Computed values

crystal, space group, system, measured, method, remark, result
NbBr4, C2/m, +3% biaxial strain in the (100) plane, -, DFT (LDA), -, strain energy 7.481 meV per atom; average in-plane stress (tensile positive) 1.445 GPa
ZrTaCu2, P4mm, +2% biaxial strain in the (001) plane, -, DFT-PBEsol, -, atomic volume 15.8 Å³/atom
PtAl2, "Fm-3m, #225", keeping the PtIn2 lattice, -, DFT-PBE, -, "elastic constant C44 30.17 GPa; vL (polycrystal) 3.231 km/s; speed of sound (shear waves, polycrystal) 2.081 km/s; Debye temperature ΘD from the average sound velocity 241.1 K"
Pb2TiNbO6, P4/mmm, -, -, RPBE, -, magnetic moment 0.05 μB per atom
RuCoNiAl6, "P-3m1, #164", "P-3m1-ordered, unlike-pair fraction 33%", -, PET-OMat-S (machine-learned potential), -, formation energy -0.35 eV atom⁻¹
ZrVSi2, "Pmmm, #47", -, -, PET-MAD-S 1.6 (machine-learned potential), -, atomic volume 15.5 Å³/atom
Sb2Se3, "Pnma, #62", -, "formation enthalpy = -128 kJ/mol (at 298.15 K, by direct synthesis calorimetry)", PBE+D3(BJ), -, formation energy -0.27 eV atom⁻¹
6H-ZnSe, "P63mc, #186", +3% axial strain in the [1-100] direction, "unstrained ZnSe (cubic, F-43m): density = 5.266 g/cm³ (300 K)", DFT-PBEsol, -, unit-cell parameter a 4.058 Å; c-axis length 19.41 Å; mass density 5.306 g/cm3; mean NN distance 2.441 Å; minimum first-shell coordination distance d_min of Se 2.439 Å; longest Se–X distance (X = first-shell neighbor) 2.464 Å
InGa2AlP4, "Amm2, #38", (100)-plane biaxial strain: -2%, -, DFT-PBEsol, doubtful, static dielectric constant κ 12.4
TiNbGe2Si2, "F222, #22", "uniaxially strained by +2% along [010], zero transverse strain", -, DFT-PBEsol, -, mean NN distance 2.574 Å; minimum first-shell coordination distance d_min of Ge 2.557 Å; longest Ge–X distance (X = first-shell neighbor) 2.899 Å
TiTaNbN3, "C2, #5", -, -, DFT-r2SCAN, -, atomic volume 10.3 Å³/atom
ScAlN2, P-3m1, -0.75% biaxial strain in the (0001) plane, -, DFT-PBEsol, -, relative change in the (0001) interplanar spacing 0.256 %
AuGaSeTe, "I212121, #24", -, -, DFT-r2SCAN, -, formation energy -0.31 eV atom⁻¹
alpha-W, -, (001)-plane biaxial strain: -1%, -, SCAN, -, electronic DOS in a window of about ±0.2 eV centered on the Fermi energy 0.410 states/eV per atom; average band velocity magnitude at EF 8.887 10⁵ m/s
AuNiB, "Pmn21, #31", -, -, DFT-r2SCAN, doubtful: it includes the strain energy of another functional's geometry, formation energy 0.18 eV atom⁻¹
HgMgS2, P4/mmm, -, -, DFT-r2SCAN, -, electronic DOS in a window of about ±0.2 eV centered on the Fermi energy 0.184 states/eV per atom; average band velocity magnitude at EF 5.416 10⁵ m/s
beta-Sn3N4, P63/m, "-4.5% uniaxial strain along [0001], other dimensions held", "unstrained Sn3N4 (Fd-3m): band gap = 1.6 eV (powder, soft X-ray absorption and emission spectroscopy)", DFT-PBEsol, -, theoretical smallest valence-to-conduction band gap at the same k-point 0.244 eV
MoSeTe, P63mc, +0.5% biaxial strain in the (0001) plane, -, rev-vdW-DF2, -, strain energy 0.541 meV per atom; average in-plane stress (tensile positive) 0.855 GPa
AuAgPb2, "Fm-3m, #225", -, -, DFT-PBEsol, -, bulk modulus B 68 GPa
CoBr2, P-3m1, -, -, vdW-DF2, -, atomic volume 26.8 Å³/atom
CuAu-ordered InGaP2, "P-4m2, #115", -, -, DFT-PBEsol, -, GH 40.42 GPa; Hill Young's modulus EH 102.8 GPa; elastic constant C11 137.0 GPa; elastic constant C12 31.64 GPa; elastic constant C13 56.92 GPa
AuCuO4F2, -, two-dimensional crystal, -, DFT-HSE06, -, theoretical bandgap 2.14 eV
Fe3Co5, "Pmm2, #25", -, -, DFT-PBE, -, formation energy -0.01 eV atom⁻¹
HfMoTiN3, P3m1, -, -, DFT-PBEsol, -, mass density 9.909 g/cm3; mean NN distance 2.151 Å; unit-cell parameter a 3.068 Å; c-axis length 7.488 Å; average Mo-site bond length (6 nearest neighbors) 2.176 Å
ZrSiN2O, Cc, -, -, DFT-PBE, -, lowest optical phonon frequency at Γ (imaginary shown as negative) 122.9 cm⁻¹; ε∞ (isotropic average) 4.364; orientationally averaged refractive index in the long-wavelength limit 2.089
TaF5, "I4/m, #87", -, -, DFT (LDA), -, bulk modulus B 43 GPa
TiSi2O6, C222, +1% biaxial strain in the (001) plane, -, DFT-PBE, -, unit-cell parameter a 5.231 Å; lattice parameter b 9.586 Å; c-axis length 5.783 Å; mass density 2.291 g/cm3; mean NN distance 1.653 Å; minimum first-shell coordination distance d_min of Si 1.628 Å
CuBiF4, R-3m, at 10 GPa, -, DFT-r2SCAN, -, atomic volume 12.6 Å³/atom
Mg2Sn2STe3, "Pmmm, #47", (001)-plane biaxial strain: +4.5%, -, SevenNet-l3i5 (machine-learned potential), -, atomic volume 29.1 Å³/atom
ScAlO3, "R32, #155", +1.2% axial strain in the [0001] direction, "unstrained ScAlO3 (Pnma): volume = 9.30 Å³/atom (293 K, diffraction)", DFT-PBE, -, atomic volume 10.4 Å³/atom
RuIr, "P-6m2, #187", -, -, DFT-PBEsol, -, unit-cell parameter a 2.706 Å; c-axis length 4.318 Å; mass density 17.79 g/cm3; mean NN distance 2.665 Å
V2WNb2C5, "R-3m, #166", (0001)-plane biaxial strain: +1%, -, PET-OMAD-S (machine-learned potential), -, strain energy 2.695 meV per atom; average in-plane stress (tensile positive) 4.267 GPa